Calculated properties

We ran PET-OMat-S (machine-learned potential) on CGeSiSn in P3m1, #156 and found that its V/N is 18.4 Å3/atom. We ran PBEsol on AgNiPCl in R3m (on the lattice of AgNiPBr) (remark: doubtful: the average over energy may be far from the value at the Fermi level itself, and can even change the other way) and found that its N(E) within ~0.2 eV of E_F is 0.638 states/eV per atom. When double perovskite Ba2ScNbO6 in Fm-3m is calculated with PBEsol, the V/N is 13.8 Å3/atom. When sulphur (S) in P3121, #152 is calculated with RPBE+D3 (remark: doubtful: it relaxed to a cell whose proportions differ from the given one's by over 8%), the V/N is 26.8 Å3/atom. Measurements on S (Fddd) find a volume of 26.15 Å³/atom (293 K, diffraction). When Ruddlesden-Popper Sr2ZrO4 in I4/mmm (at 4 GPa) is calculated with PBE, the V/N is 15.4 Å3/atom. When HfSi8TiZr2 in Amm2, #38 is calculated with MACE-MPA-0 (machine-learned potential), the formation energy from the elements is -0.61 eV per atom. We ran PBE on Ir4ScZr in F-43m, #216 and found that its formation energy from the elements is -0.71 eV per atom. We ran PBEsol on a sheet of GeSc2Te4 (+0.8% uniaxial strain along a shortest lattice vector) and found that its nearest-neighbor distance averaged over all atoms is 2.861 Å, its thickness d from the bottommost to the topmost atom is 10.25 Å, its smallest first-neighbour distance of tellurium is 2.810 Å, its longest Te–neighbour distance in the first coordination sphere is 3.040 Å and its in-plane transverse strain is -0.177 %. We ran PBE on Ge3HfP8SiSn in Pm, #6 and found that its theoretical density is 3.841 g/cm^3, its nearest-neighbor distance averaged over all atoms is 2.353 Å, its a-axis length is 9.738 Å, its unit-cell parameter b is 3.783 Å, its lattice constant c is 10.34 Å and its lattice angle β of the conventional cell is 116.1 °. When manganese aluminum oxide spinel in Fd-3m, #227 is calculated with PBEsol, the magnetic moment per atom is 0.00 μB/atom. We ran PBE on ZrOS in F-43m (on the lattice of CeOS) and found that its calculated E_g (direct) is 1.349 eV. We ran LDA on rock-salt ZrN in Fm-3m and found that its N(E) within ~0.2 eV of E_F is 0.320 states/eV per atom and its mean Fermi speed is 10.56 10⁵ m/s. When Co4NiRh in P3m1, #156 (+2.25% uniaxial strain along [1-100]) is calculated with BLYP, the calculated band gap is 0.00 eV. We ran LDA on a two-dimensional structure of stannous oxide (SnO) and found that its electron affinity (EA) is 3.21 eV. When AgBF4 in Cmcm is calculated with PBEsol+U (remark: doubtful), the hole effective mass (harmonic mean over directions) is 4.707 mₑ. We ran PBEsol on a sheet of Hf2ZrSnS8 (on the lattice of Hf2TiSnS8) and found that its electron affinity (EA) is 5.56 eV. We ran PBE on Er3Mn3Sb4 in Fdd2 and found that its V/N is 23.2 Å3/atom. When GeSi7 in Pmm2 (+3% shear strain between [100] and [010]) is calculated with PBEsol, the nearest-neighbor distance averaged over all atoms is 2.356 Å, the smallest first-neighbour distance of silicon is 2.348 Å and the longest Si–neighbour distance in the first coordination sphere is 2.396 Å. We ran PBE on aluminium tantalate (AlTaO4) in Cmc21, #36 (+3% uniaxial strain along [001]) and found that its a-axis length is 3.593 Å, its unit-cell parameter b is 16.06 Å, its lattice constant c is 5.176 Å, its theoretical density is 6.046 g/cm^3, its nearest-neighbor distance averaged over all atoms is 1.851 Å and its smallest first-neighbour distance of oxygen is 1.793 Å. Experimentally, unstrained AlTaO4 (alumotantite, Pbcn) has a density of 7.47 g/cm³. When Pd2PtSi4Ti in Pm, #6 (-3% uniaxial strain along [010], other dimensions held) is calculated with PBE, the N(E) within ~0.2 eV of E_F is 0.549 states/eV per atom. When Pb2S3Sn in I4/mmm, #139 (-0.75% uniaxial strain along [001]) is calculated with PET-OMAD-S (machine-learned potential), the V/N is 24.9 Å3/atom. We ran SevenNet-l3i5 (machine-learned potential) on VPd3 in Pm-3m (remark: not the ground state) and found that its formation energy from the elements is -0.23 eV per atom. When CaCu5-type Cu5La is calculated with MS2, the N(E) within ~0.2 eV of E_F is 0.648 states/eV per atom. When GeO4Si in Pmn21, #31 (+4.5% shear strain between [001] and [100]) is calculated with PBE+D3, the calculated E_g (direct) is 2.767 eV.